Computed values

Measurements on unstrained Zn2V2O7 (C2/m) find a volume of 12.71 Å³/atom (diffraction). At the r²SCAN+rVV10 level, α-Zn2V2O7 (uniaxial [001] strain of -1.5%) shows a volume per atom of 12.8 Å^3/atom.